Calculations on Ta₄Nb₂V (Cmmm) with v2-sregTM yield a theoretical VBM–CBM gap of 0.00 eV.
Calculations on PbZn3TeSe3 (Pm) with r²SCAN50 yield a theoretical VBM–CBM gap of 3.82 eV.
Calculations on Ni₃Cu (R3̄m) with HSE06 hybrid DFT yield a theoretical VBM–CBM gap of 0.00 eV.
With HSE06 hybrid DFT, we obtain for Lu3GaC2F4 (Cm) a theoretical VBM–CBM gap of 2.07 eV.
With sX-LDA, we obtain for CaAgRhH₆ (F4̄3m) a theoretical VBM–CBM gap of 3.28 eV.
With HSE06 hybrid DFT, we obtain for Hf₂TiS₆ (C2/m) a theoretical VBM–CBM gap of 1.33 eV.
With r2SCAN meta-GGA, we obtain for Cu₂ZnHfSe₄ (I4̄2m) a theoretical VBM–CBM gap of 1.18 eV.
With HSE06 hybrid DFT, we obtain for MgTa₃B₈ (P6/mmm) a theoretical VBM–CBM gap of 0.00 eV.
Calculations on CsAgF₅ (C2/m) with r²SCAN+D3(BJ) yield a theoretical VBM–CBM gap of 0.00 eV.
Calculations on Al₅C₃N (P6₃mc) with HSE06 hybrid DFT yield a theoretical VBM–CBM gap of 1.74 eV. Measurements on Al5C3N (alloy, P63/mmc) find a band gap of 2.2 eV.
With HSE06 hybrid DFT, we obtain for Sc4AlIn3O12 (P-1) a theoretical VBM–CBM gap of 4.97 eV.
Calculations on ZrAuCuAl (F-43m) (on the lattice of ZrNiCuAl) with DFT (PBEsol) yield a theoretical VBM–CBM gap of 0.00 eV.
Calculations on Rb₂NaInCl₆ (Fm3̄m) with HSE06 hybrid DFT yield a theoretical VBM–CBM gap of 4.61 eV.
Calculations on Ba2AlTaO6 (Fm-3m) (+1.5% uniaxial strain along [001], other dimensions held) with CAM-B3LYP yield a theoretical VBM–CBM gap of 8.26 eV.
With BLYP, we obtain for La₂Co₄AsP₃ (Amm2) a theoretical VBM–CBM gap of 0.00 eV.
With TASK, we obtain for Cs₂YbCl₄ (I4/mmm) (+1.5% biaxial strain in the (001) plane, other dimensions held) (remark: 4f levels left out) a theoretical VBM–CBM gap of 7.82 eV.